DFT results

Task: estimate the r2SCAN+U result for La2NiMnO6 (P2_1/c).
Answer: largest local moment 2.73 Bohr magnetons, μ0M 0.50 T and energy change from FM to the most stable non-FM ordering 30 meV per magnetic atom
Measurements on it find a saturation moment per atom of 0.424 μB (polycrystal, magnetisation at 5 K and 5 T). Measurements on La2NiMnO6 (double perovskite) find an ordered moment of 3 μB (ceramic, for Mn, neutron diffraction).

Q: What does HSE06 hybrid DFT give for Sr2Bi2Te5 (P-3m1)?
A: The calculated minimum vertical gap between the valence and conduction bands is 1.00 eV.

Task: estimate the r2SCAN meta-GGA result for the (102) surface of Cu3Ga (Pmmn).
Answer: workfunction 4.74 eV

Q: What does r2SCAN meta-GGA give for Ti3Re2In (P4/mmm)?
A: The formation energy is -0.45 eV atom⁻¹.

Task: estimate the r2SCAN meta-GGA result for PdSO4 (C2/c).
Answer: total magnetic moment per atom 0.00 μB per atom

Task: estimate the r2SCAN meta-GGA result for Rh16W7O44(ClO4) (Fmmm).
Answer: formation energy -1.36 eV atom⁻¹

Q: What does r2SCAN meta-GGA give for the (100) surface of Ti5TaC3 (C2/m) (remark: on the Ti4Ta2C3 side of (100), with the saddle 0.28 eV below the gas)?
A: The r²SCAN barrier height Eb for dissociative chemisorption of gaseous H2 is 0 eV.

Task: estimate the r2SCAN meta-GGA result for a neutral missing oxygen atom (v(O)) in Gd3Y5O12 (P1) (oxygen-rich environment).
Answer: formation energy E_f 6.89 eV

Q: What does RPBE give for the Pt3Bi2Se2 (001) surface (C2/m)?
A: The adsorption energy of atomic hydrogen at the GGA-RPBE level is -0.01 eV, the OH adsorption energy using the revised PBE functional of Hammer, Hansen and Nørskov is 0.54 eV and the H adsorption energy minus OH adsorption energy (RPBE) is -0.55 eV.

Q: What does r2SCAN meta-GGA give for Y4BBr5 (C2/m)?
A: The total magnetic moment per atom is 0.00 μB per atom.

Task: estimate the HSE06 hybrid DFT result for Sr2Ta2O7 (Cmcm).
Answer: calculated minimum vertical gap between the valence and conduction bands 4.50 eV, calculated Eg (with SOC) 4.47 eV, crystal density 6.99 g/cm³ and ΔE vs. competing phases -21 meV atom⁻¹
In the lab, Sr2Ta2O7 (Cmcm) shows a band gap of 4.6 eV (powder) and a band gap of 4.55 eV (powder).

Task: estimate the r2SCAN meta-GGA result for the Ag2ZnAl (110) surface (Pmm2).
Answer: workfunction 4.51 eV

Q: What does r2SCAN meta-GGA give for Cu4BiP10 (R3m)?
A: The formation energy is -0.13 eV atom⁻¹.

Q: What does r2SCAN meta-GGA give for LaPt3As (P4/nmm)?
A: The formation energy is -1.00 eV atom⁻¹.

Task: estimate the r2SCAN meta-GGA result for BaNi2Sn2 (C2/m).
Answer: V/N 23.4 A^3/atom

Task: estimate the r2SCAN meta-GGA result for the Al7ZrTi8N16 (031) surface (P-1).
Answer: γ_surf 1.50 J m⁻²

Q: What does r2SCAN meta-GGA give for MnIr4Ga3 (Pmmm)?
A: The total magnetic moment per atom is 0.00 μB per atom.

Task: estimate the HSE06 hybrid DFT result for K2CuCl5 (I4mm).
Answer: calculated minimum vertical gap between the valence and conduction bands 1.23 eV

Task: estimate the r2SCAN meta-GGA result for Co16Ru47Zn (Cm).
Answer: formation energy 0.13 eV atom⁻¹

Q: What does r2SCAN meta-GGA give for interstitial N in orthorhombic Fe3B (Pnma)?
A: The N–host binding energy for a single guest atom is -1.00 eV, the ΔV_rel(N_i) is 5.7 Å³ and the change in total magnetization of the cell upon insertion of one N atom is -0.65 Bohr magnetons.

Q: What does r2SCAN meta-GGA give for the TaRhGa (11-24) surface (P6_3/mmc)?
A: The γ_surf is 2.08 J m⁻².

Q: What does HSE06 hybrid DFT give for TaFeP (Pnma)?
A: The calculated bandgap is 0.00 eV.

Task: estimate the DD-RSH-CAM result for 2H-SiC (P6_3mc).
Answer: calculated DD-RSH-CAM band gap 3.43 eV
Experimentally, SiC (P63mc) has a band gap of 3.2 eV (2H).

Task: estimate the r2SCAN meta-GGA result for the BaGe2P2 (001) surface (P4_2mc).
Answer: γ_surf 0.72 J m⁻²